K3BiSe4 [Pnma] by DFT (r2SCAN) → bulk modulus 15 GPa
Li2Ni2(SO4)3 [C2/c, No. 15] by r2SCAN+U → bulk modulus 74 GPa
NaLa2SbO6 [P21/c] by DFT (r2SCAN) → bulk modulus 105 GPa
Ta10Te5Se14 [R3, No. 146] by r2SCAN+rVV10 → bulk modulus 53 GPa
MgZn2Cl6 [I2_12_12_1, No. 24] by r2SCAN+rVV10 → bulk modulus 15 GPa
U2Co3Be [P6_3/mmc, No. 194] by DFT-PBEsol → bulk modulus 207 GPa
Mg2Ti3Fe2 [I4/mmm, No. 139] by DFT (r2SCAN) → bulk modulus 77 GPa
YAu3Zn2 [P6_3/mmc, No. 194] by DFT (r2SCAN) → bulk modulus 111 GPa
Ta3Fe5Be2 [P4/mbm] by DFT (r2SCAN) → bulk modulus 161 GPa
LaBiMgTiO6 [R3, No. 146] by DFT (r2SCAN) → bulk modulus 115 GPa
LiMg7AlV6O15 [P1, No. 1] by r2SCAN+U → bulk modulus 170 GPa
TlNbO4 [P2/c, No. 13] by DFT (r2SCAN) → bulk modulus 150 GPa
D019 Mn3Ga by DFT (r2SCAN) → bulk modulus 85 GPa
BaLa5AlO2Te [P4/mmm, No. 123] by r2SCAN+rVV10 → bulk modulus 65 GPa
ZnAl2GeN4 [I-42m, No. 121] by DFT (r2SCAN) → bulk modulus 200 GPa
pyrochlore yttrium dititanate by DFT-PBEsol → bulk modulus 200 GPa [experimental value: bulk modulus = 204 GPa (high-pressure X-ray diffraction)]
Ho2NiSn6 [Cmmm, No. 65] by DFT (r2SCAN) → bulk modulus 71 GPa
Sr3SnSe2S2 [Cm] by r2SCAN+rVV10 → bulk modulus 43 GPa
ordered Cs0.5K0.5Al3O2N2 [C222, No. 21] by r2SCAN+rVV10 → bulk modulus 129 GPa
Ni(BF4)F [P4/n] by r2SCAN+U+rVV10 → bulk modulus 55 GPa
TaMnSb [F-43m] by DFT (r2SCAN) → bulk modulus 142 GPa
MgTiRuPt [F-43m, No. 216] by DFT (r2SCAN) → bulk modulus 188 GPa
LiPt3 [I4/mmm, No. 139] by DFT (r2SCAN) → bulk modulus 199 GPa
Sc4Zr9S24 [C2/m, No. 12] by DFT (r2SCAN) → bulk modulus 36 GPa